Computed values

According to AM05, cubic ZnCr$_{2}$O$_{4}$ [Fd$\bar{3}$m] has an isotropic shear modulus of 60.3 GPa, a Young's modulus of a randomly oriented polycrystal of 164 GPa, an isotropic Poisson's ratio of 0.357, an elastic tensor component C$_{11}$ of 261 GPa, an elastic tensor component C$_{12}$ of 155 GPa and an elastic tensor component C$_{13}$ of 155 GPa.

According to DFT (PBEsol), hexagonal SrIn$_{2}$As$_{2}$ [P6$_{3}$/mmc] has an isotropic shear modulus of 30.4 GPa, a Young's modulus of a randomly oriented polycrystal of 75.6 GPa, an isotropic Poisson's ratio of 0.244, an elastic tensor component C$_{11}$ of 92.0 GPa, an elastic tensor component C$_{12}$ of 27.5 GPa and an elastic tensor component C$_{13}$ of 28.7 GPa.

According to RPBE, NaTl-type LiAl has a lattice parameter along the a axis of 6.414 Å. As measured, it has a = 6.37 Å (NaTl type, 300 K).

According to DFT (PBEsol), tetragonal NaYTe$_{4}$O$_{10}$ [P4$_{2}$/nbc] has a mean atomic volume of 16.7 Å³/atom. As measured, it has a volume of 16.82 Å³/atom (298 K, diffraction).

At the DFT (PBE) level, Cr$_{2}$GeC MAX phase (remark: in its own antiferromagnetic order) shows a magnetic moment per atom of 0.00 μB/atom.

At the DFT (PBE) level, Pb [Fm-3m] shows an incompressibility of 40 GPa. Experimentally, Pb (Fm-3m) has a bulk modulus of 46 GPa (fcc).

According to rVV10, calcite-type CoCO$_{3}$ has an E$_{form}$ of -1.24 eV per atom. In experiments on it, the formation enthalpy is -172.39 kcal/mol (298 K).

At the optB86b-vdW level, C15 TaCo$_{2}$ shows a lattice parameter along the a axis of 6.677 Å. Experiment gives it a = 6.759 Å (MgCu2 type (C15), X-ray diffraction).

According to PBE+D3, GdAlO$_{3}$ perovskite [Pnma] has an isotropic shear modulus of 114 GPa, a Young's modulus of a randomly oriented polycrystal of 286 GPa, an isotropic Poisson's ratio of 0.251, an elastic tensor component C$_{11}$ of 286 GPa, an elastic tensor component C$_{12}$ of 119 GPa and an elastic tensor component C$_{13}$ of 118 GPa. Experimentally, GdAlO3 (Pnma) has a shear modulus of 120 GPa (perovskite, isotropic aggregate).

At the vdW-DF-cx level, elpasolite Cs2AgInCl6 shows a lattice parameter along the a axis of 10.419 Å. Measurements on it find a = 10.47 Å (cubic double perovskite (elpasolite), 300 K, powder XRD).

At the vdW-DF3-opt2 level, Ni2ZrSn [Fm-3m] shows a longitudinal wave velocity v$_{l}$ of 5.01 km/s, a transverse sound velocity of 2.35 km/s and a Debye temperature θ$_{D}$ of 312 K. Measurements on it find a Debye temperature of 318 K (calorimetric, low-temperature specific heat).

According to revPBE, C40 VSi$_{2}$ [P6$_{4}$22] has a lattice parameter along the a axis of 4.586 Å and a c of 6.390 Å. Measurements on it find a = 4.562 Å (hexagonal).

At the DFT (r2SCAN) level, spinel ZnGa2O4 [Fd-3m] shows an E$_{form}$ of -2.00 eV per atom.

According to r2SCAN-L, demicheleite-(I) (BiSI) [Pnma] has an E$_{form}$ of -0.50 eV per atom. Measurements on it find a formation enthalpy of -121.2 kJ/mol (powder, 298 K, EMF with an ionic-liquid electrolyte).

At the hybrid DFT (HSE06) level, Ga4SnS7 [Pc] (on the r2SCAN structure) shows a calculated lowest direct bandgap of 3.45 eV. As measured, Ga4SnS7 (Pc) has a band gap of 3.1 eV.

According to r2SCAN+D4, monoclinic SrGa$_{2}$O$_{4}$ [P2$_{1}$/c] has a calculated lowest direct bandgap of 3.88 eV.

According to revPBE+D3, rhombohedral In(OH)$_{3}$ [R$\bar{3}$] has an E$_{form}$ of -1.23 eV per atom. When In(OH)3 (Im-3) is measured, the formation enthalpy is -895 kJ/mol, or -1.33 eV/atom (298 K).

At the r2SCANh level, monoclinic Na$_{2}$CdGe$_{2}$S$_{6}$ [Cc] (single point on the r2SCAN geometry) shows a calculated energy gap of 3.43 eV.

At the DFT (PBE) level, Heusler Mn$_{2}$VGa shows a spin moment of manganese of 1.40 Bohr magnetons and a spin moment of vanadium of 0.77 Bohr magnetons. In the lab, it shows an ordered moment of 1.28 μB (for Mn, with roughly 8% anti-site disorder, at 6 K, by neutron diffraction) and an ordered moment of 0.7 μB (for V, with roughly 8% anti-site disorder, at 6 K, by neutron diffraction).

According to DFT (r2SCAN), orthorhombic Cu$_{2}$ZnSiS$_{4}$ has an E$_{form}$ of -0.68 eV per atom.

At the r2SCAN+U level, orthorhombic NiSO$_{4}$ [Cmcm] (remark: in its own antiferromagnetic order) shows a magnetic moment per atom of 0.00 μB/atom.

At the r2SCAN+D4 level, Mn5Si3-type Zr$_{5}$Si$_{3}$ shows a longitudinal wave velocity v$_{l}$ of 6.60 km/s, a transverse sound velocity of 3.92 km/s and a Debye temperature θ$_{D}$ of 482 K. Measurements on it find a Debye temperature of 434 K (calorimetric, low-temperature specific heat).

According to AM05, tetragonal Na$_{2}$Ti$_{2}$Sb$_{2}$O [I4/mmm] has a magnetic moment per atom of 0.00 μB/atom.

At the DFT (LDA) level, triclinic Hg$_{7}$InS$_{6}$Cl$_{5}$ [P$\bar{1}$] shows a lattice parameter along the a axis of 7.243 Å, a b of 10.139 Å, a c of 13.481 Å, an α of 108.25 degrees, a ∠(a, c) of 104.08 degrees and a γ of 94.27 degrees.

According to MS2, paraelectric CsH$_{2}$PO$_{4}$ has an E$_{form}$ of -1.84 eV per atom. Experimentally, it has a formation enthalpy of -374 kcal/mol, or -2.027 eV/atom (298 K).

At the DFT (r2SCAN) level, tetragonal CsAuCl$_{3}$ perovskite shows a lattice parameter along the a axis of 7.451 Å and a c of 10.981 Å. Experiment gives CsAuCl3 (I4/mmm) a = 7.51, c = 10.89 Å (K7_6).

At the optB86b-vdW level, BiMnO3 [C2/c] shows a magnetic moment per atom of 0.80 μB/atom. In experiments on it, the saturation moment per atom is 0.784 μB (monoclinic distorted perovskite, magnetization).

According to PET-OMat, harmonic, on a structure that the potential relaxed and DFT didn't, chalcostibite CuSbS$_{2}$ (remark: without LO-TO splitting) has a highest phonon wavenumber at q = 0 (without LO–TO splitting) of 327 cm^-1. Experimentally, CuSbS2 (orthorhombic chalcostibite, Pnma) has a highest zone-centre phonon of 332 cm⁻¹ (film, Raman spectroscopy).

At the SCAN level, cubic HgCr$_{2}$Se$_{4}$ [Fd$\bar{3}$m] shows a calculated energy gap of 0.00 eV. Experimentally, HgCr2Se4 (Fd-3m) has a band gap of 0.3 eV (20 K, ARPES).

At the BLYP level, hexagonal W$_{5}$B$_{21}$ [P6$_{3}$/m] (remark: in the model cell's axes, which needn't be the real crystal's) shows an elastic tensor component C$_{11}$ of 573 GPa, an elastic tensor component C$_{12}$ of 99.5 GPa, an elastic tensor component C$_{13}$ of 132 GPa, an elastic tensor component C$_{33}$ of 484 GPa, an elastic tensor component C$_{44}$ of 234 GPa and an elastic tensor component C$_{66}$ of 237 GPa.

According to optB88-vdW, orthorhombic MgIn$_{2}$S$_{4}$ [Imma] (remark: in the model cell's axes, which needn't be the real crystal's) has an elastic tensor component C$_{11}$ of 117 GPa, an elastic tensor component C$_{12}$ of 33.7 GPa, an elastic tensor component C$_{13}$ of 58.9 GPa, an elastic tensor component C$_{33}$ of 86.3 GPa, an elastic tensor component C$_{44}$ of 37.8 GPa and an elastic tensor component C$_{66}$ of 13.7 GPa.

At the QSGW with the vertex level, cubic perovskite CsCaCl$_{3}$ [Pm$\bar{3}$m] (geometry: r2SCAN-rVV10) shows a calculated energy gap of 8.95 eV.